Calculated properties

C30H10F6N2O4S2 [P2_1/c] | r2SCAN+D3(BJ) (remark: without LO-TO splitting) | maximum zone-center phonon frequency (no LO-TO splitting) 3227 1/cm
Ti2Nb6C4AsP3 [Cm] | SevenNet-0 (machine-learned potential) (remark: without LO-TO splitting) | maximum zone-center phonon frequency (no LO-TO splitting) 512 1/cm
LuF3 [Pm-3m] | DFT (PBEsol) (remark: without LO-TO splitting) | maximum zone-center phonon frequency (no LO-TO splitting) 434 1/cm; vs measured: LuF3 (Pnma): highest zone-centre phonon = 528 cm⁻¹ (295 K, polarized Raman)
Sc3P2Bi [P6_3/mmc] | PET-OMat-S (machine-learned potential) (remark: without LO-TO splitting) | maximum zone-center phonon frequency (no LO-TO splitting) 339 1/cm
Na2InAlSe4 [I-4] | PET-OMAD-S+D3(BJ) (machine-learned potential) (remark: doubtful: it relaxed to a cell whose proportions differ from the given one's by over 8%; without LO-TO splitting) | maximum zone-center phonon frequency (no LO-TO splitting) 379 1/cm
SbInO3 [Pnma] | DFT (PBEsol) (remark: without LO-TO splitting) | maximum zone-center phonon frequency (no LO-TO splitting) 582 1/cm
La2CoPtC [P4/mmm] | MACE-MPA-0 (machine-learned potential) (remark: without LO-TO splitting) | maximum zone-center phonon frequency (no LO-TO splitting) 758 1/cm
Y3Ga2SiGe [Cm] | PET-OMAD-S (machine-learned potential) (remark: without LO-TO splitting) | maximum zone-center phonon frequency (no LO-TO splitting) 334 1/cm
TiMoIr2Co4 [Amm2] | SevenNet-0 (machine-learned potential) (remark: without LO-TO splitting) | maximum zone-center phonon frequency (no LO-TO splitting) 250 1/cm
CrMoC2 [P-6m2] | MACE-MPA-0 (machine-learned potential) (remark: without LO-TO splitting) | maximum zone-center phonon frequency (no LO-TO splitting) 553 1/cm
FeCo2Pt [P4/mmm] | DFT (PBEsol) (remark: without LO-TO splitting) | maximum zone-center phonon frequency (no LO-TO splitting) 246 1/cm
Sc3TaSn2 [P-3m1] | DFT (PBEsol) (remark: without LO-TO splitting) | maximum zone-center phonon frequency (no LO-TO splitting) 256 1/cm
H8Fe3P2O12 [P2_1/c] | DFT (PBEsol) (remark: without LO-TO splitting) | maximum zone-center phonon frequency (no LO-TO splitting) 3095 1/cm
C22H4F8O2 [P-1], at p = 4 GPa | r2SCAN+D3(BJ) (remark: without LO-TO splitting) | maximum zone-center phonon frequency (no LO-TO splitting) 3304 1/cm
Ta2Ag3 [I4/mmm] | DFT (PBEsol) (remark: without LO-TO splitting) | maximum zone-center phonon frequency (no LO-TO splitting) 178 1/cm
Mg2HgS2Te [Cm] | PET-MAD-S 1.6 (machine-learned potential) (remark: without LO-TO splitting) | maximum zone-center phonon frequency (no LO-TO splitting) 352 1/cm